{"formula": "Fe2Ge3NiTi3", "sg": "Amm2", "xc": "r²SCAN", "largest atomic magnetic moment [μ_B]": 2.34, "magnetization [T]": 0.00, "absolute spin polarisation at the Fermi level [%]": 0.0, "min(E_non-FM) − E_FM [meV per magnetic atom]": -6}
{"formula": "Ca3Mn2N4Zn", "sg": "P3m1", "xc": "r2SCAN+rVV10", "crystal density [g/cm³]": 4.25, "cohesive energy (E_coh) [eV atom⁻¹]": 4.21, "total DOS at the Fermi energy [per eV per atom]": 0.063}
{"formula": "Au2BaSe2", "sg": "C2/m", "xc": "DD-r2SCANH with spin-orbit coupling", "calculated VBM–CBM gap [eV]": 1.41}
{"formula": "FHfLuO3", "sg": "P-1", "xc": "HSE", "calculated direct gap E_g^dir [eV]": 6.44, "crystal density [g/cm³]": 9.38, "energy relative to competing phases [meV atom⁻¹]": 47}
{"formula": "UNSe", "sg": "Cmce", "xc": "r²SCAN", "crystal density [g/cm³]": 9.93, "energy relative to competing phases [meV atom⁻¹]": 147, "cohesive energy (E_coh) [eV atom⁻¹]": 5.76, "total DOS at the Fermi energy [per eV per atom]": 0.21}
{"formula": "MoO3", "sg": "P21/c", "xc": "HSE", "calculated VBM–CBM gap [eV]": 3.22, "expt.": "MoO3 (Pnma): band gap 2.9 eV (crystalline)"}
{"formula": "double perovskite NiO6ReSr2", "xc": "r2SCAN+U", "remark": "the magnetic order is undecided", "largest atomic magnetic moment [μ_B]": 1.73, "magnetization [T]": 0.29, "absolute spin polarisation at the Fermi level [%]": 100, "min(E_non-FM) − E_FM [meV per magnetic atom]": 1}
{"formula": "BaCd4Pt2", "sg": "P42/mnm", "xc": "r²SCAN", "average volume per atom [Å^3/atom]": 22.7, "expt.": "volume 22.34 Å³/atom (293 K, diffraction)"}
{"formula": "Ir3Mn", "sg": "Pm-3m", "xc": "r²SCAN", "shear modulus [GPa]": 163, "Young's modulus of elasticity [GPa]": 411}
{"formula": "LiCuTe2", "sg": "Cmc21", "case": "no spin", "xc": "r2SCAN+rVV10", "average volume per atom [Å^3/atom]": 24.2}
{"formula": "BaPt2B2", "sg": "Fddd", "xc": "r²SCAN", "average volume per atom [Å^3/atom]": 17.0}
{"formula": "IrSSi", "sg": "Pc", "xc": "r2SCAN+rVV10", "crystal density [g/cm³]": 8.91, "energy relative to competing phases [meV atom⁻¹]": 34, "cohesive energy (E_coh) [eV atom⁻¹]": 5.85}
{"formula": "N2OTi2", "sg": "Ibca", "xc": "r2SCANh", "calculated VBM–CBM gap [eV]": 1.74}
{"formula": "CaF6LuNa", "sg": "P3", "xc": "r²SCAN", "ΔH_f [eV atom⁻¹]": -4.06}
{"formula": "Li3BaCuSe3", "sg": "Cmme", "xc": "r2SCAN+rVV10", "magnetization M [μ_B/atom]": 0.00}
{"formula": "FeCl3", "sg": "R-3c", "xc": "r2SCANh", "calculated VBM–CBM gap [eV]": 2.33}
{"formula": "K2NiMnCl6", "sg": "P4/mmm", "xc": "r2SCAN+U+rVV10 fit to orders, mean field", "Néel temperature in the mean-field approximation from a fit to the energies of magnetic configurations [K]": 403}
{"formula": "Cr2ORbSe2", "sg": "P4/mmm", "xc": "r²SCAN", "largest atomic magnetic moment [μ_B]": 2.66, "magnetization [T]": 0.00, "absolute spin polarisation at the Fermi level [%]": 0.0, "min(E_non-FM) − E_FM [meV per magnetic atom]": -91}
{"formula": "Ba2CrO6Os", "sg": "P-6m2", "case": "transition: Néel", "xc": "r2SCAN linear response, Monte Carlo", "antiferromagnetic ordering temperature T_N from linear-response exchange parameters [K]": 591}
{"formula": "CaGeHg", "sg": "P63mc", "xc": "r²SCAN", "average volume per atom [Å^3/atom]": 23.3}
{"formula": "CrFeO7V", "sg": "Pm", "xc": "GGA-PBE", "average volume per atom [Å^3/atom]": 29.5}
{"formula": "ThNiAl", "sg": "P-62m", "xc": "r²SCAN", "bulk modulus B [GPa]": 109}
{"formula": "LaPt2Sn2", "sg": "C2/m", "xc": "r²SCAN", "magnetization M [μ_B/atom]": 0.00}
{"formula": "HfK2Sb2", "sg": "Ibam", "xc": "GGA-PBE", "average volume per atom [Å^3/atom]": 40.7}
{"formula": "F4LiNi", "sg": "Cmm2", "xc": "r2SCAN+U", "ΔH_f [eV atom⁻¹]": -2.31}
{"formula": "Cu4TiS4", "sg": "Cm", "xc": "GGA-PBE", "ΔH_f [eV atom⁻¹]": -0.59}
{"formula": "NiPW", "sg": "P-62m", "xc": "GGA-PBE", "ΔH_f [eV atom⁻¹]": -0.36}
{"formula": "CdHfO3", "sg": "R32", "xc": "r²SCAN", "ΔH_f [eV atom⁻¹]": -2.72}
{"formula": "Na3Ni10O20", "sg": "P-1", "xc": "r2SCAN+rVV10", "shear modulus [GPa]": 37, "Young's modulus of elasticity [GPa]": 93}
{"formula": "Mg3Pd", "sg": "P63/mmc", "xc": "GGA-PBE", "shear modulus [GPa]": 18, "Young's modulus of elasticity [GPa]": 50}
{"formula": "As4LaMg4Rb", "sg": "C2/c", "xc": "r²SCAN", "ΔH_f [eV atom⁻¹]": -1.00}
{"formula": "cubic Na3Sb", "xc": "GGA-PBE", "average volume per atom [Å^3/atom]": 26.8, "expt.": "Na3Sb (P63/mmc): volume 29.48 Å³/atom (diffraction)"}